{"formula": "Ti₃PdAg₂", "sg": "#123", "xc": "DFT-PBEsol", "net magnetic moment [μB/atom]": 0.06}
{"formula": "spinel MgV₂O₄", "xc": "optB88-vdW", "remark": "not the ground state", "net magnetic moment [μB/atom]": 0.56}
{"formula": "HfTiMoCo", "sg": "#99", "case": "lattice parameters set to HfTiMoPt values", "xc": "PBEsol+SOC", "net magnetic moment [μB/atom]": 0.09}
{"formula": "HfCo₂Au", "sg": "#123", "xc": "DFT-r2SCAN", "net magnetic moment [μB/atom]": 0.23}
{"formula": "CrZnAl₂", "sg": "#119", "case": "lattice parameters set to WZnAl₂ values", "xc": "HISS", "net magnetic moment [μB/atom]": 0.73}
{"formula": "CrPbS₂", "sg": "#166", "xc": "DFT-PBEsol", "net magnetic moment [μB/atom]": 0.70}
{"formula": "Pd₄Ni", "sg": "#139", "case": "uniaxial strain ∥ [110]: -1%", "xc": "DFT-HSE06", "net magnetic moment [μB/atom]": 0.50}
{"formula": "MnNi₇", "sg": "#225", "xc": "DFT-PBEsol", "net magnetic moment [μB/atom]": 0.96}
{"formula": "Sr2MnO3", "sg": "Immm", "case": "on the lattice of Sr2CuO3", "xc": "DFT-r2SCAN", "net magnetic moment [μB/atom]": 0.59}
{"formula": "fct CoPt", "xc": "optB86b-vdW", "net magnetic moment [μB/atom]": 1.10, "observed": "net moment 1.2 μB/atom"}
{"formula": "Co₂AlRu₃Cu₂", "sg": "#107", "xc": "DFT-PBEsol", "net magnetic moment [μB/atom]": 0.29}
{"formula": "cubic perovskite BaFeO₃", "case": "under an applied pressure of 3 GPa", "xc": "DFT-HSE06", "net magnetic moment [μB/atom]": 0.80, "observed": "BaFeO3 (cubic perovskite, Pm-3m) at ambient pressure: saturation moment per atom 0.7 μB (powder, in a saturating field, magnetisation)"}
{"formula": "MnCo₅Sb", "sg": "#123", "xc": "DFT-r2SCAN", "remark": "doubtful: it relaxed to a cell whose proportions differ from the given one's by over 8%", "net magnetic moment [μB/atom]": 1.68}
{"formula": "VZr₂S₆", "sg": "#162", "xc": "r2SCAN+D3(BJ)", "net magnetic moment [μB/atom]": 0.11}
{"formula": "Ta₂VPd₉", "sg": "#164", "xc": "DFT-r2SCAN", "net magnetic moment [μB/atom]": 0.25}
{"formula": "Mn₃Pb", "sg": "#194", "xc": "DFT-r2SCAN", "net magnetic moment [μB/atom]": 3.00}